Calculated properties

Compound	Space group	System	Theory	Remark	Result	measured
Nb6AlGa	Pm-3	neutral Nb-on-Ga antisite, 32-atom cell, from the pure elements	GGA-PBEsol	-	E_form 0.39 eV	-
Cs₂TlRuF₆ (110)	Fm3̄m, #225	9.8 Å thick layer	HSE	-	theoretical energy gap 2.02 eV	-
TaRuCu2Pt2	Imm2	-	GGA-PBEsol	-	enthalpy of formation -0.10 eV/atom	-
β-SrCN2	R-3m	(11-20) surface, 7.9 Å film	r2SCAN+rVV10	-	surface energy per unit area 0.73 J m-2	-
Sr3SSe2	P-3m1	(11-20) surface, 10.8 Å film	r²SCAN	-	E_vac − E_CBM 1.97 eV	-
Ir₃Ni₅	Cmmm, #65	-	r²SCAN	-	a 7.108 Å; b 7.345 Å; length of lattice vector c 3.661 Å	-
Cu₂P	P4/nmm, #129	-	r²SCAN	-	volume 12.8 Å3/atom	-
RhPtCu₂	Cm, #8	-	r²SCAN	-	a 4.631 Å; b 2.672 Å; length of lattice vector c 8.715 Å	-
HfSnS₄	C2/m, #12	bismuth at the tin position, site fraction 1/6	r2SCAN+D3(BJ)-ATM	-	ΔE_sub 1.18 eV	-
MnPd2In	Fm-3m	-	AM05	-	net spin moment 1.06 μB/atom	-
TaWSe₄	Pmma, #51	isolated sheet, 2L	r²SCAN	-	electron work function 5.48 eV	-
KH₂CoPO₅	Pmn2₁, #31	-	PBEsol+DMFT	-	largest paramagnetic-state d-shell local moment at long times 2.884 Bohr magnetons; max. instantaneous d moment 2.904 Bohr magnetons	-
Rh₃Ga	-	thin (111)-oriented layer, approximately 13 Å thick, with Al on the outermost Ga sites	GGA-PBEsol	-	electron work function 5.02 eV	-
SrIrSiGe₂	Fmm2, #42	-	r²SCAN	-	density of electronic states g(E) within roughly 0.4 eV on either side of the Fermi level 0.351 states/eV per atom; E_mix (ref. SrIrGe₃ and SrIrSi₃, both I4mm) 17.28 meV per atom	-
double perovskite La₂ZnTiO₆ (010)	-	11.2 Å thick layer	HSE	-	theoretical minimum direct band gap 4.767 eV	bulk La2ZnTiO6 (P21/c): band gap = 3.9 eV (powder, diffuse reflectance)
RhBi4	P4/nbm	(110) surface, 6.6 Å film	HSE	-	electron work function 4.05 eV	-
B₃N₂P	I4̄m2, #119	-	GGA-PBEsol	-	volume 7.6 Å3/atom	-
ZrAl₈B₁₈	C2/c, #15	dopant pair: middle	HSE	-	density of electronic states g(E) within roughly 0.4 eV on either side of the Fermi level 0.117 states/eV per atom	-
CaPd₂InGa	-	thin (100)-oriented layer, slab thickness of about 9 Å, indexed in the ordered cell, Ga atoms nearest the surface replaced with Si	N12	-	electron work function 3.54 eV	-
Ta₃Cr₅N₄	P4mm, #99	neutral tantalum vacancy defect (site 2 of 3), cell size N_atoms = 48	r²SCAN	doubtful: the cells may be in different spin or electronic states, so their differences needn't come from the stated change	mean outward displacement of first-shell atoms from the defect site 0.048 Å; maximum change in position of a host atom 0.205 Å	-
K2Na2SSe	P4mm	As substituting for S, 1 in 4	GGA-PBEsol	-	ΔE_sub 3.02 eV	-
Zr3TaW8	P3m1	-	GGA-PBEsol	-	density of electronic states g(E) within roughly 0.4 eV on either side of the Fermi level 0.556 states/eV per atom; E_mix (ref. TaW₂ and ZrW₂, both P63/mmc) -8.236 meV per atom	-
BaTiF₅	C2/c, #15	neutral hydrogen in an interstitial position, 42-atom cell, μi = μi(pure element)	SevenNet-0 (machine-learned potential)	-	E_form 0.08 eV	-
VRh (101)	P4/mmm, #123	8.7 Å thick layer	MS-B86bl	-	density of electronic states g(E) within roughly 0.2 eV on either side of the Fermi level 1.136 states/eV per atom	-
Ti₃Cu₂ (110)	I4/mmm, #139	6.5 Å thick layer	r²SCAN	-	surface energy per unit area 1.87 J m-2	-
MgCdS₂	R3m, #160	-	HSE	-	theoretical minimum direct band gap 2.778 eV	-
RuSn₂	I4/mcm, #140	yttrium at the ruthenium position, site fraction 1/8	r²SCAN	-	density of electronic states g(E) within roughly 0.4 eV on either side of the Fermi level 0.527 states/eV per atom	-
Zn₂PN₃	Cm, #8	tellurium at the zinc position, site fraction 1/12	HSEsol	-	theoretical largest Eg near the Fermi energy 2.447 eV; theoretical gap between the highest occupied and lowest unoccupied levels 2.447 eV	Zn2PN3 (Cmc21): optical gap = 3.7 eV (at an unstated temperature, by diffuse reflectance spectroscopy, on a powder)
Ge₂SbSe₃	P2₁/m, #11	-	HSE	-	density of electronic states g(E) within roughly 0.4 eV on either side of the Fermi level 0.173 states/eV per atom	-
ScHf₂Zn₉	C2/m, #12	-	DFT-LDA	doubtful: it includes the strain energy of another functional's geometry	enthalpy of formation -0.25 eV/atom	-
Sr2PdIn2Sn4	I4/mmm	-	HSEsol	-	density of electronic states g(E) within roughly 0.4 eV on either side of the Fermi level 0.431 states/eV per atom	-
In₃Ga₃AlSb₇	Cm, #8	neutral hydrogen in an interstitial position, cell size N_atoms = 42	r²SCAN	doubtful	total spin moment ms of the cell 0.500 Bohr magnetons; highest spin magnetic moment among all atomic sites 0.031 Bohr magnetons	-